Simulation summary

With r²SCAN50, we obtain for monoclinic Al4BGaP6 (Cm, No. 8) a calculated smallest direct gap of 4.138 eV.
With WC, we obtain for triclinic CsGeS5Ta (P-1, No. 2) (at a pressure of 3 GPa) a calculated smallest direct gap of 0.709 eV.
With HSEsol, we obtain for Li9NSe3 (Pm-3m) a calculated smallest direct gap of 3.121 eV and a median energy of the optical transitions of 7.170 eV.
With HSE, we obtain for monoclinic GaIn5P4Sb2 (Cm, No. 8) ((001) plane strained biaxially by -0.8%) a calculated smallest direct gap of 0.472 eV.
With r²SCAN, we obtain for orthorhombic cesium lead iodide dibromide (Cmc21, No. 36) a calculated smallest direct gap of 3.237 eV.
With evGW@r²SCAN, we obtain for monoclinic Cl6GaSb (C2, No. 5) a calculated smallest direct gap of 5.524 eV and a median energy of the optical transitions of 9.532 eV.
Calculations on rhombohedral Al7As3P2Sb2 (R3m, No. 160) with r²SCAN+rVV10 yield a calculated smallest direct gap of 0.932 eV.
With PBE0, we obtain for Cs3KF4 (R3m) a calculated smallest direct gap of 7.708 eV.
Calculations on triclinic C7H7IO4 (P-1, No. 2) with DD-PBE0 yield a calculated smallest direct gap of 4.975 eV.
Calculations on orthorhombic Al3As4Ga2P (Imm2, No. 44) with GGA-PBEsol yield a calculated smallest direct gap of 1.201 eV.
Calculations on a 2D sheet of ordered GeSe0.5Te0.5 with evGW0@r²SCAN yield a calculated smallest direct gap of 1.131 eV.
With mBJ, we obtain for cubic Al6Ba4O12Te (I-43m, No. 217) (at the lattice parameters of Sr4Al6O12Te) a calculated smallest direct gap of 5.095 eV.
Calculations on tetragonal CaPb2Se3 (I4/mmm, No. 139) (at the lattice parameters of CaPb2S3) with PBE0 yield a calculated smallest direct gap of 1.765 eV.
With TASK, we obtain for trigonal BeCaHP (P3m1, No. 156) a calculated smallest direct gap of 3.111 eV.
With HSE06+D3, we obtain for rhombohedral sulfur (R-3, No. 148) (at a pressure of 1.5 GPa) a calculated smallest direct gap of 3.230 eV and a hole mass (harmonic mean over directions) of 2.393 m_e.
Calculations on rhombohedral Ag2AlCl6Na (R3, No. 146) (at a pressure of 6 GPa) with RS-DDH yield a calculated smallest direct gap of 5.647 eV.
With HSE, we obtain for CaBi2HfO6 (P-6m2) a calculated smallest direct gap of 1.699 eV.
With HSE03, we obtain for monoclinic Na2Se5 (C2/m, No. 12) ([001], [010] shear strain component = +1.5%) a calculated smallest direct gap of 1.408 eV and a median energy of the optical transitions of 3.193 eV.
Calculations on monoclinic C4H2N2O4 (P21/c, No. 14) (at a pressure of 6 GPa) with HSEsol yield a calculated smallest direct gap of 3.509 eV.
With optB88-vdW, we obtain for monoclinic bismuth dioxide (C2/c, No. 15) ((100) plane strained biaxially by -1.5%) a calculated smallest direct gap of 1.449 eV. Experiment gives unstrained BiO2 (C2/c) an optical gap of 2.0 eV (at an unstated temperature).
With mTASK, we obtain for triclinic C3F6 (P-1, No. 2) a calculated smallest direct gap of 6.553 eV.
With HSE, we obtain for orthorhombic lead orthogermanate (Pmc21, No. 26) a calculated smallest direct gap of 1.083 eV.
With HLE17, we obtain for tetragonal AuBr4Cl2CuRb2 (I4/mmm, No. 139) (at a pressure of 0.5 GPa) a calculated smallest direct gap of 0.617 eV.
With HSE06+D3(BJ), we obtain for C50H56F4N4O2 (P-1) (remark: doubtful: the cell isn't fully relaxed) a calculated smallest direct gap of 0.793 eV and a hole mass (harmonic mean over directions) of 2.870 m_e.
With HSE06+D3, we obtain for monoclinic ordered In0.5Al0.5Cl3 (C2, No. 5) (under uniaxial strain of +1% in the [100] direction) a calculated smallest direct gap of 5.393 eV, a median energy of the optical transitions of 11.00 eV, an energy relative to the unstrained cell of 0.300 meV/atom and a uniaxial stress, positive in tension of 0.449 GPa.
With HSE, we obtain for tetragonal AgBrOPb (P4/nmm, No. 129) a calculated smallest direct gap of 1.179 eV.
Calculations on hexagonal strontium iodide (P63/mmc, No. 194) with HSE yield a calculated smallest direct gap of 3.042 eV.
Calculations on Ti2NbVO8F2 (Cm) (on the lattice of Zr2NbVO8F2) with HSE yield a calculated smallest direct gap of 3.916 eV.
Calculations on argyrodite BrLi6O5P with SG4 yield a calculated smallest direct gap of 5.288 eV.
With rVV10, we obtain for monoclinic benzonitrile (Pc, No. 7) a calculated smallest direct gap of 3.401 eV.
With r²SCAN0, we obtain for orthorhombic ordered Ge0.5Si0.5O2 (Fdd2, No. 43) a calculated smallest direct gap of 7.575 eV.
With HSE06+D3, we obtain for alpha-arsenic telluride (C2/m, No. 12) (biaxially strained by -2.4% in the (100) plane, cell otherwise fixed) a calculated smallest direct gap of 0.774 eV, an energy relative to the unstrained cell of 9.920 meV/atom and a mean in-plane stress, positive in tension of -2.464 GPa. Experiment gives unstrained As2Te3 (monoclinic, C2/m) a band gap of 1.0 eV (0 K).